Task: estimate the r2SCAN result for MoWSi6C8 in Amm2 (remark: doubtful: the cells may be in different spin or electronic states, so their differences needn't come from the stated change).
Answer: density of states within about 0.4 eV of the Fermi level 0.501 states/eV per atom and energy of mixing from MoSi3C4 and WSi3C4 in the Fmm2 structure 26.66 meV/atom

Task: estimate the r2SCAN result for the (100) surface of CaNi2O5 in Pmmn (7.2 Å film).
Answer: largest spin moment on one atom 0.696 μB

Task: estimate the SevenNet-0 (machine-learned potential) result for a (001)-oriented Ta₅W₆Mo surface in Immm (t_film = 6.8 Å).
Answer: surface energy 3.38 J/m²

Q: What does PET-OMat-S (machine-learned potential) give for a neutral H interstitial in V3P in I-4 (32-atom cell, from the pure elements)?
A: The formation energy is -0.10 eV.

Task: estimate the GW (G0W0@r2SCAN) result for ScInCrO₆ in Fmm2.
Answer: median energy of the optical transitions 7.764 eV

Task: estimate the r2SCAN+D4 result for FrCuO₂ in Cmcm.
Answer: volume 22.6 Å³ per atom

Q: What does PBEsol give for a (11-20)-oriented YbAl₂Si₂ surface in P-3m1 (t_film = 16.5 Å)?
A: The work function is 3.91 eV.

Q: What does BEEF-vdW give for C replacing N (site 2 of 7) in Sc₄Al₃N₇ in R3m (14.3% C substitution) (remark: doubtful)?
A: The net spin moment of the cell is 0.074 μB and the largest spin moment on one atom is 0.033 μB.

Q: What does PBEsol+SOC give for a (001)-oriented NiAu₈ surface in I4/mmm (t_film = 4.0 Å)?
A: The work function is 5.46 eV.

Q: What does PBEsol give for a (110) film of PtAg3Zn4 (about 8 Å thick, with Cu for the outermost Ag)?
A: The work function is 4.60 eV.

Q: What does TM give for a (100)-oriented strontium selenite surface in Pnma (t_film = 18.7 Å) (remark: doubtful: the run may have ended in a false, metastable or unconverged electronic or spin state)?
A: The theoretical smallest direct gap is 3.087 eV.

Task: estimate the HSE06 result for a (001)-oriented UPb₂TeO₈ surface in P2₁/c (t_film = 11.9 Å).
Answer: electron affinity 2.97 eV

Task: estimate the PBEsol result for a (001)-oriented CrPd₂Au₆ surface in C2/m (t_film = 12.1 Å) (remark: not the ground state).
Answer: density of states within about 0.2 eV of the Fermi level 0.546 states/eV per atom, spin polarisation near the Fermi level 39.46 % and largest spin moment on one atom 3.369 μB

Task: estimate the PBEsol result for a neutral Mn vacancy (6-fold site) in Mn₇CdO₁₂ in Im-3 (calculated in a cell of 40 atoms).
Answer: density of states within about 0.4 eV of the Fermi level 0.218 states/eV per atom, spin polarisation near the Fermi level 45.97 %, net spin moment of the cell 46.99 μB and largest spin moment on one atom 3.288 μB

Q: What does BEEF-vdW give for Sn replacing Al in Y₂CoAl in P4/mmm (1/8 substitution) (remark: doubtful: it includes the strain energy of another functional's geometry)?
A: The substitution energy is -0.45 eV.

Task: estimate the PBEsol result for NaLi3Au4Br8 in R-3m.
Answer: volume 27.7 Å³ per atom

Task: estimate the r2SCAN result for a neutral Pt vacancy (site 2 of 7) in Rh₃Pt₁₃ in Amm2 (calculated in a cell of 32 atoms).
Answer: mean outward shift of the defect site's first shell of neighbours -0.067 Å and largest shift of a host atom 0.091 Å

Task: estimate the HSE12s result for Cu₂Al₃ in P-3m1.
Answer: density of states within about 0.4 eV of the Fermi level 0.227 states/eV per atom

Task: estimate the MACE-MPA-0 (machine-learned potential) result for a (11-20)-oriented Cd₃Zn₂Se₂Te₃ surface in R3m (t_film = 6.5 Å).
Answer: surface energy 0.22 J/m²

Q: What does r2SCAN give for YCu₄ in I4/mmm?
A: The density of states within about 0.4 eV of the Fermi level is 0.427 states/eV per atom.

Q: What does PBEsol give for a (10-10)-oriented yttrium monoxide surface in R-3m (t_film = 10.3 Å)?
A: The surface energy is 1.07 J/m².

Task: estimate the r2SCAN result for NiCu₈ in I4/mmm.
Answer: density of states within about 0.4 eV of the Fermi level 0.339 states/eV per atom

Task: estimate the PBEsol result for Au replacing Si in K2NiF4-type dicalcium silicate in I4/mmm (1/5 substitution).
Answer: substitution energy 10.98 eV

Task: estimate the GFN1-xTB (tight binding) result for ZrWMo₂S₈ in P-6m2 (remark: doubtful: it relaxed to a cell whose proportions differ from the given one's by over 8%).
Answer: density of states within about 0.4 eV of the Fermi level 0.167 states/eV per atom

Q: What does PBEsol give for Zr₂TiPdNi₃P₄ in Pm?
A: The formation energy is -1.04 eV per atom.

Q: What does MACE-MPA-0 (machine-learned potential) give for Ruddlesden-Popper SrSm₂Al₂O₇?
A: The shear modulus (Hill average) is 103.8 GPa, the Young's modulus (Hill average) is 259.6 GPa, the elastic constant C11 is 283.9 GPa, the elastic constant C12 is 100.6 GPa, the elastic constant C13 is 131.6 GPa and the elastic constant C33 is 269.0 GPa.
Measurements on it find a shear modulus of 109.1 GPa (polycrystal, sound velocity) and a Young's modulus of 252.3 GPa (polycrystal, 94.8% dense, sound velocity).

Q: What does HSE06 give for a neutral O vacancy (1-fold site) in SrGeV₂O₈ in P-3 (36 atoms per supercell, pure elements as reference) (remark: doubtful: it includes the strain energy of another functional's geometry)?
A: The formation energy is 3.93 eV.

Q: What does PBEsol give for Na3Ca2TaO6 in Fddd?
A: The volume is 12.6 Å³ per atom.
When it is measured, the volume is 12.81 Å³/atom (298 K, diffraction).

Task: estimate the r2SCAN result for Mg₃Co₄Si₄ in I-43m.
Answer: lattice constant a 6.842 Å

Task: estimate the r2SCAN result for a (110)-oriented Hf₅Mn₄Ga surface in P4/mmm (t_film = 4.5 Å).
Answer: mean distance to the nearest neighbour 2.669 Å, distance between the film's outermost nuclei 2.914 Å and shortest distance between two atoms 2.643 Å

Q: What does MACE-MPA-0 (machine-learned potential) give for LuAlTa₂O₈ in P2?
A: The elastic Debye temperature is 409.6 K.

Task: estimate the r2SCAN result for Hf replacing Zn in chalcopyrite zinc tin phosphide (1/8 substitution) (remark: doubtful: the moment doesn't fit the electron count, so bands are partly filled on this k-mesh).
Answer: theoretical widest gap near the Fermi level 0.795 eV and theoretical gap between filled and empty levels 0.000 eV
Experiment gives undoped ZnSnP2 (chalcopyrite, I-42d) a band gap of 1.45 eV.